Simulation summary

formula; space group; system; theory; remark; result; experimental value
tantalum(IV) carbide; P3m1, trigonal; -; PET-MAD-S 1.6 (machine-learned potential); -; atomic volume 14 Å³ per atom; TaC (Fm-3m): volume = 11.04 Å³/atom (diffraction)
Ca2TiMnO6; P4/mmm; -; MACE-MPA-0 (machine-learned potential); not the ground state; atomic volume 11 Å³ per atom; -
Sr8RuMn3O16; I4/mmm; -; PBE+U; -; magnetic moment 0.5 μ_B/atom; -
Ir2Cu; I4/mcm; on the lattice of Co2Cu; LDA (VWN); -; calculated VBM–CBM gap 0.0 eV; -
NiAs-type TiAs; P63/mmc; started as NiAs type; DFT (LDA); -; incompressibility 136 GPa; -
Ag5CuSn6; P-3m1, trigonal; biaxially strained by -1% in the (0001) plane; CHGNet 0.3.0 (machine-learned potential); -; atomic volume 23 Å³ per atom; -
GeSi7C8; P3m1; -; PET-OMat-S (machine-learned potential); without LO-TO splitting; highest phonon wavenumber at q = 0 (without LO–TO splitting) 900 cm⁻¹; -
L12 Fe3Ni; -; -; DFT-PBEsol; -; "ρ 8.937 g/cm^3; mean nearest-neighbour (NN) spacing 2.459 Å; a-axis lattice constant 3.477 Å; average Ni-site bond length (12 nearest neighbors) 2.459 Å"; -
Ti2Ni2GeSi3; Pm; +3% biaxial strain in the (001) plane; PET-OMat-S (machine-learned potential); -; "strain-induced change in total energy 12.73 meV atom⁻¹; mean biaxial stress (tension positive) 4.499 GPa"; -
aurous bromide; P42/ncm, tetragonal; biaxially strained by +1.6% in the (001) plane; rev-vdW-DF2; -; "strain-induced change in total energy 1.507 meV atom⁻¹; mean biaxial stress (tension positive) 0.512 GPa"; -
ordered SnS0.5Se0.5; P4/mmm, tetragonal; -; PW91; -; "Voigt–Reuss–Hill shear modulus 31.43 GPa; modulus of elasticity (Hill average) 78.54 GPa; single-crystal elastic constant C11 90.12 GPa; single-crystal elastic constant C12 50.44 GPa; single-crystal elastic constant C13 15.07 GPa; single-crystal elastic constant C33 129.2 GPa"; -
zinc blende Si0.5Ge0.5; -; +2% uniaxial strain parallel to [111]; DFT (LDA); -; atomic volume 21 Å³ per atom; -
ordered Mg0.5Zn0.5Cl2; C2/m, monoclinic; +1.6% biaxial strain parallel to (100), zero out-of-plane strain; PBE+D3(BJ); without LO-TO splitting; highest phonon wavenumber at q = 0 (without LO–TO splitting) 312 cm⁻¹; -
Ba2BiPbS6; C2/m, monoclinic; -; DFT-PBE; -; calculated VBM–CBM gap 0.0 eV; -
FeLi2Ni3O8; R-3m, rhombohedral; biaxially strained by +2.25% in the (0001) plane; optB88-vdW; -; "mean density of states in a window of roughly ±0.4 eV centred on EF 0.447 states/eV per atom; largest single-site spin moment (m_max) 1.306 Bohr magnetons"; -
ordered AlIn0.5Ga0.5O3; R3, rhombohedral; -; revTPSS; -; calculated VBM–CBM gap 3.2 eV; -